r²SCAN run on TaMoC2 (Imm2) finished: mean density of states in a window of roughly ±0.2 eV centred on E_F = 0.577 states/eV per atom, mean carrier speed at the Fermi energy = 3.353 10⁵ m/s
r²SCAN run on body-centered cubic vanadium, at a pressure of 6 GPa finished: mean density of states in a window of roughly ±0.2 eV centred on E_F = 1.607 states/eV per atom, mean carrier speed at the Fermi energy = 4.277 10⁵ m/s
revPBE run on Sr2PdZnSi6 (Cm), at 15 GPa finished: mean density of states in a window of roughly ±0.2 eV centred on E_F = 0.217 states/eV per atom
GGA-PBE run on Al2FeLaO6 (P4/mmm, No. 123) (remark: doubtful) finished: mean density of states in a window of roughly ±0.2 eV centred on E_F = 0.153 states/eV per atom, DOS spin polarization near E_F = -82.78 %
GGA-PBEsol run on manganese bismuth (P6_3/mmc, No. 194) finished: mean density of states in a window of roughly ±0.2 eV centred on E_F = 0.510 states/eV per atom, DOS spin polarization near E_F = 2.27 %, largest local spin magnetic moment μ_spin = 3.397 μB [expt.: ordered moment 4.18 μB (for Mn, 10 K, neutron powder diffraction)]
r²SCAN run on calcium iridate (Cmcm, No. 63), at a pressure of 4 GPa (remark: doubtful) finished: mean density of states in a window of roughly ±0.2 eV centred on E_F = 0.278 states/eV per atom, largest local spin magnetic moment μ_spin = 0.624 μB
r²SCAN run on SnGeCS (R3m), at 16 GPa finished: mean density of states in a window of roughly ±0.2 eV centred on E_F = 0.155 states/eV per atom
GGA-PBE run on Al2CdLi4Pd (R3m, No. 160) finished: mean density of states in a window of roughly ±0.2 eV centred on E_F = 0.335 states/eV per atom
r²SCAN run on C2HfN2Nb2Ti (P3m1, No. 156), uniaxial strain ∥ [11-20]: +2%, transverse dimensions constant finished: mean density of states in a window of roughly ±0.2 eV centred on E_F = 0.198 states/eV per atom, energy relative to the unstrained structure = 6.984 meV per atom, uniaxial stress (tension positive) = 10.36 GPa
DFT-LDA run on Pd2NiPtGe4 (Pm), -2.4% biaxial strain in the (001) plane, other dimensions held finished: mean density of states in a window of roughly ±0.2 eV centred on E_F = 0.309 states/eV per atom, energy relative to the unstrained structure = 20.41 meV per atom, average in-plane stress (tensile positive) = -9.664 GPa
GGA-PBE run on cesium copper trichloride (P6_3/mmc, No. 194), at a pressure of 1 GPa finished: mean density of states in a window of roughly ±0.2 eV centred on E_F = 0.765 states/eV per atom, DOS spin polarization near E_F = -96.99 %, largest local spin magnetic moment μ_spin = 0.529 μB [expt.: CsCuCl3 (hexagonal, P6122) at ambient pressure: ordered moment 0.58 μB (for Cu, 4.2 K)]
GGA-PBE run on Ag2PdSn (Pmmn, No. 59), with the lattice vectors of Ag2NiSn finished: mean density of states in a window of roughly ±0.2 eV centred on E_F = 0.327 states/eV per atom
GGA-PBE run on B3Pb3Sc (R3m, No. 160) finished: mean density of states in a window of roughly ±0.2 eV centred on E_F = 0.620 states/eV per atom
GGA-PBEsol run on Ca3Sn2Y3 (Pmmm, No. 47) finished: mean density of states in a window of roughly ±0.2 eV centred on E_F = 1.008 states/eV per atom
r²SCAN run on C2NbTa (R-3m, No. 166), uniaxial strain ∥ [0001]: +1.5% finished: mean density of states in a window of roughly ±0.2 eV centred on E_F = 0.329 states/eV per atom, mean carrier speed at the Fermi energy = 7.673 10⁵ m/s, energy relative to the unstrained structure = 3.573 meV per atom, uniaxial stress (tension positive) = 6.889 GPa
WC run on tin (Pm-3m, No. 221) finished: mean density of states in a window of roughly ±0.2 eV centred on E_F = 0.557 states/eV per atom, mean carrier speed at the Fermi energy = 13.31 10⁵ m/s
r²SCAN run on C16 Al2Cu, (001) in-plane biaxial strain of +3% (remark: doubtful: the k-mesh, or the interpolation on it, may be too coarse) finished: mean density of states in a window of roughly ±0.2 eV centred on E_F = 0.304 states/eV per atom
PW91 run on rocksalt lanthanum monotelluride (Fm-3m, No. 225) finished: mean density of states in a window of roughly ±0.2 eV centred on E_F = 0.742 states/eV per atom, mean carrier speed at the Fermi energy = 6.010 10⁵ m/s
r²SCAN run on Si2CGe (R3m) finished: mean density of states in a window of roughly ±0.2 eV centred on E_F = 0.179 states/eV per atom
r²SCAN+D3(BJ) run on AuCdLiSn (F-43m, No. 216), with the lattice vectors of LiInAuSn finished: mean density of states in a window of roughly ±0.2 eV centred on E_F = 0.246 states/eV per atom
MS2 run on HfPtRuSi2 (I-4m2, No. 119) finished: mean density of states in a window of roughly ±0.2 eV centred on E_F = 0.338 states/eV per atom
r²SCAN run on AuITe2 (Pmma, No. 51), (010) in-plane biaxial strain of +1.5% (remark: doubtful) finished: mean density of states in a window of roughly ±0.2 eV centred on E_F = 0.101 states/eV per atom
GGA-PBE run on Zr2TiC3 (Immm) finished: mean density of states in a window of roughly ±0.2 eV centred on E_F = 0.153 states/eV per atom
r²SCAN run on Cs3Rb (Fm-3m, No. 225), (111) in-plane biaxial strain of +2% finished: mean density of states in a window of roughly ±0.2 eV centred on E_F = 0.993 states/eV per atom, mean carrier speed at the Fermi energy = 4.766 10⁵ m/s
r²SCAN run on C2Ge2HfSi3 (P3m1, No. 156), at a pressure of 12 GPa finished: mean density of states in a window of roughly ±0.2 eV centred on E_F = 0.373 states/eV per atom
GGA-PBEsol run on CrN2Nb (R-3m, No. 166), at a pressure of 5 GPa finished: mean density of states in a window of roughly ±0.2 eV centred on E_F = 0.497 states/eV per atom, mean carrier speed at the Fermi energy = 5.028 10⁵ m/s, DOS spin polarization near E_F = 0.52 %, largest local spin magnetic moment μ_spin = 1.722 μB
DFT-LDA run on iron monoaluminide (Pm-3m, No. 221), uniaxial strain ∥ [001]: +2% finished: mean density of states in a window of roughly ±0.2 eV centred on E_F = 1.105 states/eV per atom, mean carrier speed at the Fermi energy = 3.141 10⁵ m/s, DOS spin polarization near E_F = -66.08 %, largest local spin magnetic moment μ_spin = 0.696 μB [expt.: unstrained FeAl (Pm-3m): ordered moment 0 μB (for Fe)]
GGA-PBEsol run on AuIn3 (C2/m, No. 12), (001) in-plane biaxial strain of -2.25% finished: mean density of states in a window of roughly ±0.2 eV centred on E_F = 0.389 states/eV per atom, average in-plane stress (tensile positive) = -1.179 GPa
GGA-PBEsol run on CoMnS2 (R-3m, No. 166) finished: mean density of states in a window of roughly ±0.2 eV centred on E_F = 0.720 states/eV per atom, mean carrier speed at the Fermi energy = 3.161 10⁵ m/s, DOS spin polarization near E_F = -46.01 %, largest local spin magnetic moment μ_spin = 3.759 μB
WC run on Cu7GeSi (P3m1, No. 156) finished: mean density of states in a window of roughly ±0.2 eV centred on E_F = 0.252 states/eV per atom
GGA-PBE run on MoReTe4 (P-6m2, No. 187) finished: mean density of states in a window of roughly ±0.2 eV centred on E_F = 0.577 states/eV per atom, largest local spin magnetic moment μ_spin = 0.000 μB
GGA-PBEsol run on PtNi3Ga4 (R3), +1% biaxial strain in the (0001) plane finished: mean density of states in a window of roughly ±0.2 eV centred on E_F = 0.333 states/eV per atom